First-principles data

| formula | symmetry | case | theory | remark | result | lab value |
|---|---|---|---|---|---|---|
| orthorhombic Pd3Ir2 | #71 | (001) surface plane, film thickness 6.8 Å | vdW-DF-cx | - | N(E) within ~0.2 eV of EF 1.608 states/eV per atom | - |
| L12 PdFe3 | #221 | - | AM05 | - | N(E) within ~0.2 eV of EF 1.151 states/eV per atom; mean carrier speed at the Fermi energy 2.790 10⁵ m/s; spin polarisation in the vicinity of the Fermi level -74.69 %; largest single-site spin moment (m_max) 2.732 Bohr magnetons | - |
| tetragonal ZnPdMg2 | #123 | (110) surface plane, film thickness 4.5 Å | revPBE | - | N(E) within ~0.2 eV of EF 0.471 states/eV per atom | - |
| monoclinic Cu2Co | #12 | - | PBEsol | - | N(E) within ~0.2 eV of EF 0.828 states/eV per atom; spin polarisation in the vicinity of the Fermi level -56.00 %; largest single-site spin moment (m_max) 1.479 Bohr magnetons | - |
| HfTi4N5 | Immm | (001) surface, 7.6 Å film | PBE | - | N(E) within ~0.2 eV of EF 0.543 states/eV per atom | - |
| orthorhombic Ni2Ge (dinickel germanide) | #62 | (100) surface plane, film thickness 7.7 Å | PBE | - | N(E) within ~0.2 eV of EF 0.715 states/eV per atom | - |
| orthorhombic Zr2CSi | #26 | (010) surface plane, film thickness 5.0 Å | PBEsol | - | N(E) within ~0.2 eV of EF 0.800 states/eV per atom | - |
| monoclinic NiCoGeSi | #11 | - | RPBE | - | N(E) within ~0.2 eV of EF 0.382 states/eV per atom | - |
| rhombohedral CoFe4 | #166 | (10-11) surface plane, film thickness 6.2 Å | PBEsol | doubtful | N(E) within ~0.2 eV of EF 2.246 states/eV per atom | - |
| HfNbCN | P-6m2 | (11-20) surface, 7.4 Å film | PBE | - | N(E) within ~0.2 eV of EF 0.300 states/eV per atom | - |
| gamma-CuTi-type AgTi | - | - | WC | - | N(E) within ~0.2 eV of EF 0.463 states/eV per atom; mean carrier speed at the Fermi energy 3.955 10⁵ m/s | - |
| orthorhombic W2Ti | #69 | (100) surface plane, film thickness 9.5 Å | PBEsol | - | N(E) within ~0.2 eV of EF 1.182 states/eV per atom | - |
| hcp Zn | P63/mmc | - | PBE | - | N(E) within ~0.2 eV of EF 0.195 states/eV per atom; mean carrier speed at the Fermi energy 14.62 10⁵ m/s | - |
| Ca2N | R-3m | - | PBEsol | - | N(E) within ~0.2 eV of EF 0.299 states/eV per atom; mean carrier speed at the Fermi energy 4.590 10⁵ m/s | - |
| trigonal NiFeMn | #156 | - | PBEsol | - | N(E) within ~0.2 eV of EF 1.289 states/eV per atom; mean carrier speed at the Fermi energy 2.781 10⁵ m/s; G_Hill 144.1 GPa; Young's modulus (Voigt–Reuss–Hill average) 369.1 GPa; stiffness matrix element C11 530.5 GPa; stiffness matrix element C12 196.8 GPa | NiFeMn (alloy, Fm-3m): shear modulus 76.1 GPa (293 K) |
| hexagonal Ti (titanium) | #191 | (10-10) surface plane, film thickness 14.5 Å | PBEsol | - | N(E) within ~0.2 eV of EF 1.223 states/eV per atom | - |
| MoGeSi | I4mm | - | PBE | - | N(E) within ~0.2 eV of EF 0.138 states/eV per atom | - |
| face-centered cubic platinum | - | - | LDA | - | N(E) within ~0.2 eV of EF 1.904 states/eV per atom; mean carrier speed at the Fermi energy 4.107 10⁵ m/s | - |
| CoRe3 | - | (10-10) thin film, roughly 9 Å in thickness, outermost Re sites occupied by W | WC | - | N(E) within ~0.2 eV of EF 1.095 states/eV per atom | - |
| hexagonal PtMn3 | #194 | (0001) surface plane, film thickness 6.0 Å | PBEsol | doubtful | N(E) within ~0.2 eV of EF 1.469 states/eV per atom | - |
| Mn2As (dimanganese arsenide) | - | (100) thin film, roughly 7 Å in thickness, outermost Mn sites occupied by Fe | PBEsol | - | N(E) within ~0.2 eV of EF 0.848 states/eV per atom; spin polarisation in the vicinity of the Fermi level -15.64 %; largest single-site spin moment (m_max) 3.295 Bohr magnetons | - |
| hexagonal HfN (hafnium nitride) | #194 | (10-10) surface plane, film thickness 8.1 Å | PBE | - | N(E) within ~0.2 eV of EF 0.325 states/eV per atom | - |
| hexagonal PtNi | #187 | (11-20) surface plane, film thickness 6.8 Å | PBE | - | N(E) within ~0.2 eV of EF 1.509 states/eV per atom; spin polarisation in the vicinity of the Fermi level -55.40 %; largest single-site spin moment (m_max) 0.860 Bohr magnetons | - |
| orthorhombic SnCuNi2 | #40 | (100) surface plane, film thickness 8.6 Å | PBE | - | N(E) within ~0.2 eV of EF 0.708 states/eV per atom | - |